Formula  Symmetry  Case  Method  Remark  Result  measured
MgZn2O3  Cm  Cm order with 39% unlike pairs  PBEsol  -  E_f -1.9 eV per atom  -
Sc2AlN3  I4/mmm  +3% uniaxial strain along [110]  PBE  -  a 3.164 Å; lattice constant c 12.97 Å; crystallographic density D_x 4.067 g/cm^3; avg. NN distance r_NN 2.086 Å; minimum first-shell distance around N 2.063 Å; longest N–neighbour distance in the first coordination sphere 2.312 Å  -
diantimony tritelluride  -  2D form, biaxial strain ε_∥ = -2%  PBE  -  ionization potential (IP) 4.8 eV  -
In3GaSe3S  P3m1  -  PBE+D3(BJ)  -  m_e* 0.09 m₀  -
GeO2  C2221  -  PBE  -  m_e* 0.66 m₀  -
RhIrO4  Cmmm, no. 65  at a pressure of 12 GPa  PET-OMAD-S (machine-learned potential)  -  V/N 10 Å^3/atom  -
HfSiC2  P6_3mc, no. 186  (0001) in-plane biaxial strain of +1.6%  PBEsol  -  frequency of the lowest Γ-point optical mode (negative values denote imaginary frequencies) 53.78 cm-1  -
Zr4C3N  R-3m, no. 166  -  PET-OMat-S (machine-learned potential)  -  E_f -1.2 eV per atom  -
Mo2SSe2Te  P2_1/m, no. 11  (001) in-plane biaxial strain of +2.4%  r2SCAN+D3(BJ)  -  harmonic mean of the directional hole effective masses 0.902 m₀; strain energy 14.74 meV per atom; mean biaxial stress (tension positive) 4.551 GPa  -
Pt2Co2GeSi3  Pm, no. 6  -  PBE  -  V/N 14 Å^3/atom  -
Na2Be3S4  P-6m2, no. 187  -  PBE  -  V/N 20 Å^3/atom  -
w-BN  P63mc  -1.2% biaxial strain in the (0001) plane  non-SCC DFTB (tight binding)  without LO-TO splitting  ω_max(Γ) 982 cm-1  unstrained BN (hexagonal, P63/mmc): highest zone-centre phonon = 1370 cm⁻¹ (Lorentz oscillator parameters from literature infrared data)
wurtzite indium monoantimonide  -  -  PET-OMat-S+D3(BJ) (machine-learned potential)  -  V/N 35 Å^3/atom  InSb (F-43m): volume = 34.12 Å³/atom (diffraction)
WTaTe4  P-6m2, no. 187  (0001) in-plane biaxial strain of +1.5%  rev-vdW-DF2  -  a 3.659 Å; lattice constant c 13.83 Å; crystallographic density D_x 9.062 g/cm^3; avg. NN distance r_NN 2.780 Å; minimum first-shell distance around W 2.759 Å; longest W–neighbour distance in the first coordination sphere 2.759 Å  -
vanadium(III) oxide bromide  -  2D form, biaxial strain ε_∥ = +0.75%  PBEsol  -  work function Φ 5.0 eV  -
TiMoRu2  P4/mmm  -  MACE-MPA-0 (machine-learned potential)  -  VRH shear modulus G 105.0 GPa; Young's modulus E in the Hill approximation 277.7 GPa; elastic stiffness c11 395.4 GPa; elastic stiffness c12 146.0 GPa; elastic stiffness c13 211.0 GPa; elastic stiffness c33 438.1 GPa  -
PtPdSi2  Pmn2_1, no. 31  -3% uniaxial strain parallel to [100]  PET-OMAD-S (machine-learned potential)  -  V/N 15 Å^3/atom  -
lithium niobate-type zinc metagermanate  -  -  r²SCAN  -  E_f -1.7 eV per atom  -
YAlN2  R-3m, no. 166  -  LDA  doubtful: it includes the strain energy of another functional's geometry  E_f -1.6 eV per atom  -
CaCuP  P63/mmc  +3% uniaxial strain along [0001]  rev-vdW-DF2  -  average DOS within approximately ±0.2 eV of the Fermi level 0.193 states/eV per atom  -
TiSiO4  I41md  -  SevenNet-l3i5 (machine-learned potential)  -  frequency of the lowest Γ-point optical mode (negative values denote imaginary frequencies) 122.4 cm-1  -
PrN  Fm-3m  -0.5% biaxial strain in the (001) plane  PBEsol  -  V/N 15 Å^3/atom  unstrained PrN (Fm-3m): volume = 16.73 Å³/atom (diffraction)
Ni3Cu5  Cm, no. 8  (001) in-plane biaxial strain of +1.5%  MACE-MPA-0 (machine-learned potential)  -  V/N 12 Å^3/atom  -
BaSnZr2O6  P4/mmm  at 4 GPa  LDA  -  calculated band gap 3.1 eV  -